Relaxed structures from a DFT study of Ir on Mg's site in MgAl2O4 (Fd-3m)

They can include metastable forms and reference structures, such as a clean host or a free molecule. Learned potentials proposed many of the starting structures, and made any amorphous part.

A periodic cell (Al24IrMg11O48, charge +2, net moment 1 μB), relaxed in DD-RSH-CAM:
84
Lattice="-8.0847 -4.0424 4.0424 -4.0424 4.0424 8.0847 -4.0424 8.0847 -4.0424" pbc="T T T"
Al -4.026 5.986 -2.051
O -5.907 6.207 -1.944
O -4.131 6.216 -0.173
O -5.909 7.988 -0.16
Al -2.109 2.041 0.016
O -9.911 3.849 0.009
Al -7.987 4.019 0.006
Al -6.034 6.075 -0.029
O -3.954 1.903 0.123
O -6.135 4.17 0.099
O -7.955 5.941 0.1
Ir -11.117 5.049 0.866
Mg -7.062 0.999 1.037
Mg -7.065 9.088 1.004
O -3.94 0.12 1.908
O -10.216 1.871 1.895
O -2.157 1.911 1.913
O -7.933 4.162 1.898
O -6.14 5.963 1.879
Al -2.082 0.018 2.002
Al -4.055 2.031 2.036
Al -6.032 4.048 2.026
Al -8.008 6.05 1.991
O -10.061 6.108 2.048
O -5.946 2.147 2.146
O -4.146 3.937 2.139
O -12.169 3.992 2.052
O -8.232 7.931 2.099
O -8.199 -0.142 2.16
Mg -5.04 -0.986 3.034
Mg -9.099 3.045 3.01
Mg -5.026 7.055 3.03
O -10.018 -0.104 3.92
O -4.157 2.142 3.946
O -5.933 3.949 3.937
O -8.235 6.15 3.873
O -10.011 7.93 3.88
Al -6.066 2.047 4.04
Al -4.04 4.036 4.037
Al -8.095 8.052 4.012
O -8.275 -1.834 4.051
Al -8.116 0.091 4.052
Al -12.11 4.057 4.089
O -10.227 4.164 4.149
Al -10.121 6.046 4.09
O -6.181 8.147 4.145
O -7.958 9.974 4.141
O -6.202 0.114 4.157
O -7.978 1.942 4.153
O -12.014 5.95 4.158
Mg -11.125 1.032 5.046
Mg -7.087 5.053 5.049
Mg -11.11 9.087 5.046
O -7.982 0.142 5.949
O -6.189 1.925 5.942
O -7.982 8.157 5.92
Al -6.088 0.064 6.039
O -12.012 4.155 5.955
O -3.903 4.171 6.024
O -10.223 5.946 5.956
Al -8.099 2.044 6.071
Al -10.104 4.037 6.079
Al -12.121 6.056 6.078
Al -6.07 8.058 6.068
O -9.999 2.142 6.182
O -8.207 3.939 6.189
O -14.033 6.185 6.202
O -5.935 6.161 6.201
O -12.249 7.97 6.202
Mg -9.099 -1.005 7.063
Mg -5.078 3.017 7.072
Mg -9.094 7.056 7.073
O -8.202 2.136 7.984
O -9.999 3.915 7.988
O -12.22 6.155 7.973
Al -10.096 2.024 8.08
Al -8.102 4.041 8.088
Al -14.121 5.964 8.089
O -10.219 0.116 8.206
O -11.998 1.895 8.208
O -6.172 4.174 8.206
Al -10.087 -0.017 10.047
Al -12.137 2.026 10.049
O -10.235 1.883 10.067

A periodic cell (Al24IrMg11O48, charge +1, net moment 2 μB), relaxed in DD-RSH-CAM with forces of up to 0.13 eV/Å left:
84
Lattice="-8.0847 -4.0424 4.0424 -4.0424 4.0424 8.0847 -4.0424 8.0847 -4.0424" pbc="T T T"
Al -2.028 4.026 -2.011
Al -4.046 6.019 -2.045
O -5.951 6.167 -1.925
O -4.148 6.192 -0.149
O -5.936 7.975 -0.142
Al -2.096 2.041 0.017
O -9.891 3.828 -0.016
Al -8.005 4.014 0.009
Al -6.047 6.065 -0.02
O -3.954 1.908 0.12
O -6.147 4.155 0.109
O -7.952 5.936 0.104
Ir -11.119 5.042 0.85
Mg -7.057 0.997 1.034
Mg -7.059 9.097 1.002
O -3.945 0.113 1.909
O -10.215 1.874 1.902
O -2.165 1.906 1.913
O -7.936 4.158 1.906
O -6.153 5.957 1.89
Al -2.063 -0.007 2.005
Al -4.057 2.024 2.037
Al -6.042 4.05 2.031
Al -8.041 6.068 2.002
O -12.269 3.898 2.067
O -4.15 3.934 2.144
O -9.958 6.21 2.079
O -8.185 7.974 2.122
O -8.197 -0.131 2.157
O -5.948 2.145 2.15
Mg -5.046 -1.001 3.048
Mg -9.098 3.041 3.007
Mg -5.033 7.064 3.023
O -10.026 -0.093 3.924
O -4.155 2.144 3.944
O -5.934 3.945 3.941
O -8.205 6.165 3.902
O -9.994 7.958 3.905
O -8.294 -1.818 4.037
Al -6.064 2.042 4.048
Al -12.124 4.045 4.041
Al -4.039 4.039 4.043
Al -10.105 6.059 4.041
Al -8.084 8.065 4.023
Al -8.112 0.072 4.057
O -10.229 4.163 4.128
O -12.01 5.946 4.135
O -7.952 9.971 4.144
O -6.194 0.13 4.156
O -7.979 1.935 4.156
O -6.166 8.165 4.157
Mg -11.121 9.083 5.041
Mg -11.133 1.029 5.052
Mg -7.081 5.054 5.053
O -6.18 1.923 5.95
O -12.012 4.152 5.934
O -10.22 5.945 5.934
O -7.975 8.174 5.929
O -7.975 0.146 5.953
O -3.906 4.168 5.999
Al -6.058 0.039 6.05
Al -8.09 2.04 6.071
Al -10.108 4.04 6.059
Al -12.115 6.052 6.061
O -9.998 2.142 6.177
O -8.21 3.937 6.182
O -14.024 6.179 6.188
O -5.943 6.166 6.198
O -12.242 7.963 6.189
Mg -9.097 -1.01 7.051
Mg -5.06 3.025 7.086
Mg -9.099 7.062 7.062
O -8.208 2.137 7.979
O -10.002 3.917 7.978
O -12.203 6.141 7.963
Al -10.102 2.023 8.08
Al -8.105 4.042 8.087
Al -14.115 5.984 8.09
O -10.214 0.113 8.204
O -12.004 1.902 8.21
O -6.195 4.167 8.197
O -10.232 1.888 10.045
Al -10.084 -0.019 10.065
Al -12.14 2.03 10.072

A periodic cell (Al24IrMg11O48, net moment 3 μB), relaxed in DD-RSH-CAM:
84
Lattice="-8.0847 -4.0424 4.0424 -4.0424 4.0424 8.0847 -4.0424 8.0847 -4.0424" pbc="T T T"
Al -4.049 6.037 -2.013
O -5.966 6.158 -1.896
O -9.914 3.858 -0.193
O -4.165 6.157 -0.096
O -5.966 7.956 -0.096
Al -2.046 2.031 -0.014
Al -8.049 4.027 -0.014
Al -6.064 6.057 0.004
O -3.933 1.904 0.112
O -6.167 4.147 0.116
O -7.968 5.939 0.119
Mg -7.057 1.009 1.002
Ir -11.11 5.049 1.007
Mg -7.072 9.098 1.005
O -3.937 0.109 1.908
O -10.22 1.912 1.897
O -2.136 1.902 1.902
O -7.963 4.154 1.904
O -6.168 5.942 1.912
Al -2.05 -0.014 2.032
Al -4.041 2.019 2.022
Al -6.058 4.036 2.022
Al -8.052 6.071 2.031
O -8.202 -0.094 2.111
O -5.943 2.133 2.134
O -4.153 3.924 2.135
O -8.175 7.99 2.143
O -12.31 3.858 2.204
O -9.917 6.248 2.201
Mg -5.058 -1.024 3.041
Mg -9.099 3.038 3.018
Mg -5.049 7.075 3.029
O -8.264 -1.837 3.854
O -10.007 -0.094 3.915
O -4.153 2.135 3.924
O -5.943 3.926 3.926
O -8.174 6.188 3.943
O -9.974 7.99 3.942
Al -8.091 0.032 4.027
Al -6.057 2.024 4.039
Al -4.036 4.037 4.035
Al -8.076 8.092 4.042
Al -12.132 4.027 4.068
O -11.998 5.939 4.149
Al -10.087 6.071 4.066
O -6.17 8.199 4.15
O -6.175 0.119 4.156
O -7.966 1.918 4.151
O -10.214 4.154 4.154
O -7.96 9.998 4.157
Mg -7.069 5.046 5.048
Mg -11.113 9.098 5.045
Mg -11.116 1.009 5.06
O -7.962 0.119 5.943
O -6.169 1.919 5.948
O -3.918 4.157 5.939
O -10.205 5.942 5.949
O -7.967 8.199 5.948
O -12.001 4.147 5.95
Al -6.045 0.031 6.072
Al -8.079 2.024 6.06
Al -10.095 4.036 6.059
Al -12.114 6.056 6.053
O -9.984 2.133 6.174
O -8.192 3.926 6.175
O -14.013 6.158 6.151
O -5.962 6.188 6.155
O -12.214 7.956 6.151
Mg -9.077 -1.024 7.059
Mg -5.037 3.044 7.08
Mg -9.089 7.075 7.069
O -8.193 2.135 7.965
O -9.983 3.924 7.965
O -12.213 6.157 7.952
Al -10.096 2.019 8.076
Al -8.083 4.037 8.081
Al -14.131 6.037 8.068
O -10.21 0.109 8.18
O -12.005 1.904 8.185
O -6.178 4.158 8.2
O -10.215 1.902 9.981
Al -10.085 -0.014 10.067
Al -12.131 2.031 10.072
Al -14.147 4.05 10.098

A periodic cell (Al24IrMg11O48, charge -1, net moment 2 μB), relaxed in DD-RSH-CAM with forces of up to 0.31 eV/Å left:
84
Lattice="-8.0847 -4.0424 4.0424 -4.0424 4.0424 8.0847 -4.0424 8.0847 -4.0424" pbc="T T T"
Al -4.031 6.09 -2.04
O -5.962 6.156 -1.916
O -9.847 3.787 -0.206
O -4.164 6.186 -0.131
O -5.975 7.947 -0.104
Al -8.029 4.01 -0.025
Al -6.065 6.066 -0.014
O -3.98 1.923 0.141
Al -2.1 2.074 0.126
O -6.163 4.153 0.109
O -7.96 5.932 0.097
Ir -11.184 5.132 0.409
Mg -7.08 9.107 0.976
Mg -7.074 0.967 1.059
O -4.029 0.079 1.933
O -10.179 1.891 1.886
O -7.96 4.159 1.887
O -6.175 5.954 1.894
Al -2.064 -0.011 2.047
O -2.323 1.86 2.036
Al -6.077 4.061 2.031
Al -8.104 6.073 2.002
Al -10.092 -0.002 2.075
Al -4.126 1.989 2.065
O -12.303 3.914 2.14
O -4.188 3.938 2.134
O -8.158 7.995 2.145
Al -10.08 8.141 2.058
O -5.995 2.152 2.162
O -9.962 6.257 2.155
O -8.143 -0.201 2.255
Mg -9.112 3.069 3.001
Mg -5.04 7.072 3.002
Mg -5.138 -1.047 3.095
O -10.096 0.002 3.916
O -4.205 2.143 3.944
O -5.949 3.97 3.933
O -8.167 6.176 3.932
Al -4.014 4.024 4.001
Al -12.124 4.057 3.992
Al -10.099 6.068 4.003
O -9.945 7.998 3.954
Al -8.059 8.075 4.048
Al -6.076 2.071 4.089
O -10.212 4.163 4.142
O -12 5.948 4.121
O -7.92 9.972 4.148
Al -8.125 0.094 4.169
O -6.194 0.18 4.212
O -7.978 1.974 4.181
O -6.124 8.157 4.191
O -8.522 -1.569 4.668
Mg -11.119 9.106 5.018
Mg -11.162 1.066 5.082
Mg -7.037 5.087 5.093
O -12 4.144 5.917
O -3.87 4.103 5.875
O -10.205 5.948 5.923
O -7.945 8.185 5.942
O -6.126 2.015 5.982
Al -10.103 4.058 6.048
Al -12.096 6.038 6.025
Al -14.072 8.014 5.954
O -7.907 0.313 6.082
Al -8.038 2.115 6.105
O -13.988 6.119 6.132
O -12.183 7.932 6.128
O -9.984 2.172 6.171
O -8.198 3.985 6.198
O -5.855 6.138 6.296
Mg -8.995 -1.099 6.843
Mg -4.996 3.118 7.147
Mg -9.101 7.084 7.056
O -12.176 6.113 7.95
Al -10.074 2.003 8.039
O -8.191 2.192 7.984
O -10.016 3.932 7.965
O -10.175 0.077 8.11
Al -8.121 4.062 8.126
Al -14.091 6.005 8.068
O -11.997 1.902 8.182
O -6.228 4.185 8.249
O -10.158 1.859 9.914
Al -12.056 1.96 10.061

A periodic cell (Al24IrMg11O48, charge -2, net moment 1 μB), relaxed in DD-RSH-CAM with forces of up to 0.13 eV/Å left:
84
Lattice="-8.0847 -4.0424 4.0424 -4.0424 4.0424 8.0847 -4.0424 8.0847 -4.0424" pbc="T T T"
Al -4.035 6.079 -2
Al -6.117 8.03 -1.988
O -5.986 6.124 -1.862
O -9.923 3.835 -0.199
O -4.152 6.144 -0.079
O -5.979 7.948 -0.079
Al -2.098 1.91 -0.009
Al -8.115 4.04 -0.005
Al -6.073 6.054 0.008
O -3.988 1.882 0.119
O -6.194 4.151 0.122
O -7.968 5.954 0.135
Mg -7.084 9.132 0.981
Mg -7.089 0.971 1.06
O -2.224 1.835 1.904
O -7.973 4.178 1.917
O -6.18 5.955 1.914
O -4.068 0.076 1.978
O -10.173 1.863 1.953
Al -4.092 1.97 2.027
Al -6.074 4.042 2.006
Al -8.07 6.1 2.027
Al -10.071 -0.033 2.056
O -5.984 2.154 2.138
O -4.167 3.916 2.08
O -8.139 -0.226 2.225
O -12.325 3.847 2.184
O -9.905 6.317 2.215
O -8.137 8.04 2.185
Mg -9.105 3.064 3.019
Mg -5.05 7.084 3.015
Mg -5.244 -1.1 3.154
O -8.542 -2.696 3.595
O -4.147 2.152 3.878
O -5.939 3.963 3.892
Al -3.966 4.005 3.948
O -8.183 6.209 3.943
O -9.917 -0.218 3.99
Al -12.131 4.046 4.004
O -9.942 8.042 3.994
Al -6.034 2.114 4.087
O -10.209 4.18 4.148
Al -10.099 6.102 4.055
Al -8.046 8.118 4.078
Al -7.978 0.024 4.179
O -7.953 1.962 4.175
O -11.989 5.954 4.157
O -6.136 8.21 4.179
O -7.934 10.009 4.189
O -6.061 0.304 4.258
Ir -7.225 -2.242 4.898
Mg -11.075 0.979 5.043
Mg -7.103 5.036 5.022
Mg -11.149 9.134 5.039
O -3.842 4.022 5.756
O -12.007 4.15 5.928
O -10.211 5.955 5.944
O -6.105 2.091 6.017
Al -14.11 8.028 6.012
O -7.947 8.213 5.988
O -7.878 0.343 6.086
Al -8.042 2.131 6.097
O -9.995 2.162 6.145
Al -10.125 4.046 6.052
O -13.984 6.122 6.14
Al -12.115 6.052 6.051
O -6.047 6.207 6.082
O -12.201 7.946 6.146
Al -5.985 0.188 6.154
O -8.237 3.971 6.188
Mg -8.947 -1.105 6.855
Mg -9.112 7.086 7.074
Mg -4.921 3.286 7.205
Al -10.102 1.967 8.036
O -8.253 2.163 7.987
O -10.051 3.917 7.962
O -12.197 6.136 7.972
O -10.147 0.072 8.058
O -12.01 1.879 8.143
Al -14.12 6.075 8.091
Al -8.183 4.011 8.16
O -6.375 4.025 8.281
O -10.223 1.836 9.908
Al -12.138 1.904 10.035

A periodic cell (Al24IrMg11O48, charge -3), relaxed in DD-RSH-CAM with forces of up to 0.21 eV/Å left:
84
Lattice="-8.0847 -4.0424 4.0424 -4.0424 4.0424 8.0847 -4.0424 8.0847 -4.0424" pbc="T T T"
Al -4.039 6.091 -2.014
Al -6.134 8.045 -1.971
O -5.991 6.133 -1.884
O -9.872 3.811 -0.197
O -4.187 6.163 -0.086
O -6 7.939 -0.062
Al -8.07 4.029 -0.012
Al -6.087 6.064 0.009
O -3.99 1.903 0.141
Al -2.076 2.026 0.118
O -6.189 4.145 0.115
O -7.961 5.934 0.126
Mg -7.08 0.947 1.043
Mg -7.103 9.14 0.976
O -4.093 0.029 1.945
O -10.183 1.902 1.907
O -7.971 4.16 1.907
O -6.184 5.948 1.914
Al -6.09 4.043 2.024
Al -8.107 6.087 2.028
Al -10.068 -0.01 2.083
O -2.352 1.804 2.051
Al -4.151 1.928 2.05
O -6.015 2.142 2.141
O -4.208 3.917 2.083
Al -10.049 8.17 2.086
O -12.339 3.862 2.208
O -9.91 6.296 2.223
O -8.131 8.022 2.177
O -8.146 -0.164 2.253
Mg -9.111 3.064 3.019
Mg -5.04 7.071 3.021
Mg -5.331 -1.201 3.163
O -10.105 0.017 3.901
O -4.209 2.121 3.888
O -5.952 3.966 3.898
Al -3.968 4.011 3.919
Al -12.142 4.053 4.006
Al -10.094 6.088 4.015
O -8.138 6.195 3.972
O -9.934 8.023 3.997
Al -6.049 2.085 4.102
O -10.211 4.172 4.149
O -12.003 5.951 4.128
Al -8.053 8.097 4.074
Al -8.073 0.071 4.165
O -6.159 0.229 4.244
O -7.955 1.982 4.187
O -6.119 8.177 4.202
O -7.922 9.975 4.175
Ir -7.257 -2.843 4.281
O -8.585 -1.505 4.786
Mg -11.152 9.13 5.015
Mg -11.151 1.047 5.082
Mg -7 5.083 5.093
O -3.82 3.988 5.69
O -12.004 4.151 5.922
O -10.21 5.958 5.928
O -6.075 2.075 5.998
Al -10.092 4.064 6.037
Al -12.11 6.051 6.029
Al -14.1 8.042 5.988
O -7.948 8.198 5.963
O -7.852 0.341 6.103
Al -7.98 2.138 6.092
O -9.97 2.187 6.119
O -13.985 6.12 6.137
O -12.187 7.929 6.131
O -8.193 4.002 6.175
O -5.884 6.15 6.294
Mg -8.974 -1.121 6.785
Mg -9.098 7.087 7.068
Mg -4.842 3.31 7.213
O -8.174 2.199 7.929
O -10.02 3.941 7.921
O -10.152 0.054 7.962
Al -10.065 1.956 7.956
O -12.189 6.125 7.958
O -11.984 1.889 8.141
Al -8.139 4.039 8.138
Al -14.11 6.042 8.087
O -6.281 4.153 8.276
O -10.043 1.811 9.728
Al -11.957 1.866 10.16

A periodic cell (Al24IrMg11O48, charge +5, net moment 2 μB), relaxed in HSE06:
84
Lattice="-8.0847 -4.0424 4.0424 -4.0424 4.0424 8.0847 -4.0424 8.0847 -4.0424" pbc="T T T"
Al -4.035 5.872 -2.024
O -5.891 6.2 -1.943
O -4.108 6.212 -0.172
O -5.901 7.992 -0.158
Al -2.128 2.019 0.023
O -10.085 4.006 -0.023
Al -7.953 4.052 0.002
Al -6.025 6.066 -0.03
O -3.946 1.88 0.139
O -6.124 4.165 0.09
O -7.961 5.954 0.093
Mg -7.093 1.066 1.037
Ir -11.134 5.044 1
Mg -7.078 9.091 0.997
O -3.949 0.106 1.931
O -10.219 1.859 1.898
O -2.103 1.882 1.901
O -7.978 4.177 1.878
O -6.128 5.961 1.867
Al -2.121 -0.005 2.032
Al -4.056 2.035 2.045
Al -6.026 4.05 2.014
O -10.101 6.1 2.024
Al -7.956 6.061 1.987
O -5.96 2.153 2.138
O -4.136 3.929 2.118
O -12.135 3.99 2.051
O -8.247 7.929 2.1
O -8.155 -0.149 2.161
Mg -5.068 -0.989 3.042
Mg -9.102 3.049 3.011
Mg -5.04 7.031 3.018
O -9.933 -0.159 3.947
O -4.157 2.144 3.941
O -5.945 3.984 3.927
O -8.272 6.125 3.866
O -10.032 7.932 3.884
O -8.083 -1.965 4.009
Al -8.076 0.169 4.037
Al -6.057 2.089 4.037
Al -4.039 4.037 4.008
Al -8.108 8.022 4.021
O -10.251 4.177 4.134
O -6.195 0.145 4.17
O -7.981 1.999 4.174
Al -12.143 4.048 4.153
O -12.034 5.95 4.16
Al -10.144 6.077 4.167
O -6.185 8.087 4.159
O -7.965 9.944 4.16
Mg -11.106 0.999 5.032
Mg -7.066 5.103 5.041
Mg -11.119 9.086 5.067
O -7.965 0.123 5.935
O -7.965 8.084 5.946
O -6.206 1.995 5.956
Al -10.188 4.026 6.007
O -12.048 4.166 5.989
O -3.899 4.179 5.957
O -10.267 5.951 5.996
Al -6.069 0.165 6.057
Al -8.111 2.017 6.083
Al -12.167 6.082 6.093
Al -6.042 8.021 6.077
O -9.997 2.148 6.152
O -5.88 6.125 6.233
O -14.076 6.199 6.227
O -12.295 7.994 6.227
O -8.281 3.99 6.259
Mg -9.097 -1.006 7.055
Mg -5.026 3.03 7.065
Mg -9.098 7.018 7.104
O -9.943 3.948 7.923
Al -10.07 1.966 8.039
O -8.185 2.135 7.975
O -12.3 6.211 8.007
O -11.966 1.923 8.147
Al -14.156 5.877 8.085
O -10.207 0.101 8.153
Al -8.015 4.016 8.164
O -6.135 4.154 8.219
Al -10.113 -0.007 9.977
O -10.205 1.914 9.975
Al -12.092 2.023 9.966

A periodic cell (Al24IrMg11O48, charge +2, atomic moments summing to 0.9 μB), relaxed in r2SCAN:
84
Lattice="-8.0847 -4.0424 4.0424 -4.0424 4.0424 8.0847 -4.0424 8.0847 -4.0424" pbc="T T T"
Al -4.046 5.957 -1.989
O -5.935 6.175 -1.906
O -10.054 3.977 -0.059
O -4.154 6.146 -0.082
O -5.934 7.972 -0.108
Al -2.069 2.029 -0.015
Al -8.043 4.055 0.017
Al -6.056 6.053 0.01
O -3.917 1.897 0.127
O -6.168 4.148 0.111
O -7.977 5.954 0.109
Mg -7.077 1.035 0.998
Ir -11.288 5.048 1.008
Mg -7.081 9.086 1.021
O -3.921 0.111 1.915
O -10.233 1.878 1.916
O -2.047 1.886 1.896
O -7.983 4.156 1.907
O -6.17 5.949 1.91
Al -2.072 -0.019 2.045
Al -4.042 2.021 2.031
Al -6.048 4.036 2.023
Al -8.044 6.045 2.008
O -8.206 -0.093 2.097
O -5.946 2.136 2.125
O -4.132 3.917 2.121
O -10.062 6.122 2.084
O -8.241 7.938 2.114
O -12.145 3.834 2.237
Mg -5.064 -1.005 3.028
Mg -9.123 3.047 3.025
Mg -5.059 7.057 3.034
O -8.101 -1.815 3.833
O -9.976 -0.131 3.927
O -4.136 2.131 3.93
O -5.939 3.945 3.924
O -8.248 6.146 3.9
O -10.034 7.937 3.9
Al -8.08 0.102 4.005
Al -6.054 2.045 4.029
Al -4.035 4.04 4.023
Al -8.116 8.053 4.032
O -6.177 0.136 4.138
O -7.976 1.955 4.143
Al -10.136 6.048 4.114
O -6.207 8.156 4.141
Al -12.125 4.015 4.152
O -10.227 4.154 4.189
O -12.034 5.941 4.17
O -7.995 9.979 4.169
Mg -7.078 5.053 5.036
Mg -11.088 1 5.068
Mg -11.121 9.086 5.063
O -7.977 0.113 5.923
O -6.178 1.928 5.941
O -7.988 8.138 5.949
Al -6.087 0.059 6.038
O -12.029 4.167 6.005
O -3.926 4.173 5.958
O -10.243 5.967 5.991
Al -8.083 2.049 6.059
Al -10.098 4.05 6.097
Al -12.154 6.074 6.093
Al -6.064 8.059 6.054
O -9.982 2.145 6.175
O -8.182 3.956 6.192
O -14.075 6.201 6.212
O -5.933 6.157 6.179
O -12.278 7.99 6.21
Mg -5.05 3.019 7.048
Mg -9.086 -0.987 7.086
Mg -9.095 7.051 7.106
O -8.173 2.138 7.975
O -9.987 3.941 7.988
O -12.294 6.209 8.001
Al -10.088 2.03 8.071
Al -8.083 4.035 8.09
Al -14.179 5.994 8.1
O -10.212 0.116 8.181
O -12.004 1.907 8.16
O -6.09 4.167 8.222
Al -10.123 0.018 10.049
O -10.211 1.917 9.976
Al -12.116 2.045 10.007

A periodic cell (Al24IrMg11O48, charge -2, atomic moments summing to 1 μB), relaxed in r2SCAN:
84
Lattice="-8.0847 -4.0424 4.0424 -4.0424 4.0424 8.0847 -4.0424 8.0847 -4.0424" pbc="T T T"
Al -4.029 6.088 -2.029
Al -6.127 8.049 -1.98
O -5.973 6.134 -1.906
O -9.889 3.818 -0.223
O -4.168 6.163 -0.104
O -5.991 7.94 -0.078
Al -8.06 4.027 -0.03
Al -6.077 6.058 -0.006
O -4.004 1.907 0.136
Al -2.105 2.031 0.116
O -6.177 4.139 0.099
O -7.966 5.936 0.098
Mg -7.098 0.949 1.047
Mg -7.106 9.116 0.965
O -10.172 1.898 1.896
O -7.984 4.153 1.889
O -6.181 5.943 1.903
O -4.084 0.033 1.954
O -2.342 1.829 2.045
Al -6.097 4.041 2.014
Al -8.112 6.073 2.013
Al -10.071 -0.018 2.077
Al -4.155 1.942 2.05
O -6.027 2.136 2.141
O -4.201 3.918 2.083
Al -10.059 8.152 2.082
O -12.312 3.898 2.169
O -9.938 6.267 2.199
O -8.137 8.005 2.159
O -8.137 -0.202 2.252
Mg -9.112 3.064 3.01
Mg -5.045 7.06 3.004
Mg -5.265 -1.14 3.137
O -10.084 -0.012 3.923
O -4.213 2.117 3.903
O -5.96 3.968 3.905
Al -4.003 4.005 3.931
Al -12.133 4.049 3.997
Al -10.091 6.073 4.012
O -8.14 6.174 3.965
O -9.939 8.009 3.991
Al -6.066 2.078 4.099
O -10.209 4.157 4.145
O -12.006 5.948 4.125
Al -8.053 8.077 4.063
Al -8.093 0.083 4.168
O -6.173 0.207 4.23
O -7.973 1.983 4.182
O -6.112 8.151 4.195
O -7.925 9.965 4.155
Ir -7.224 -2.894 4.274
O -8.543 -1.569 4.748
Mg -11.138 9.119 5.013
Mg -11.151 1.045 5.079
Mg -7.017 5.071 5.095
O -3.844 4.003 5.727
O -12.007 4.133 5.924
O -10.204 5.948 5.933
O -6.089 2.059 6.008
Al -10.101 4.053 6.039
Al -12.1 6.032 6.026
O -7.94 8.18 5.963
O -7.883 0.315 6.099
Al -8.003 2.125 6.102
O -9.979 2.165 6.136
O -13.99 6.099 6.122
O -12.187 7.922 6.117
O -8.2 3.994 6.189
O -5.873 6.124 6.29
Mg -8.977 -1.129 6.813
Mg -9.103 7.082 7.056
Mg -4.884 3.252 7.196
O -10.037 3.928 7.946
O -10.147 0.039 8.005
Al -10.076 1.975 7.993
O -8.189 2.184 7.961
O -12.198 6.124 7.954
Al -8.143 4.039 8.137
Al -14.115 6.017 8.066
O -11.999 1.888 8.151
O -6.272 4.153 8.263
O -10.096 1.803 9.81
Al -10.038 -0.095 9.927
Al -12.018 1.878 10.114
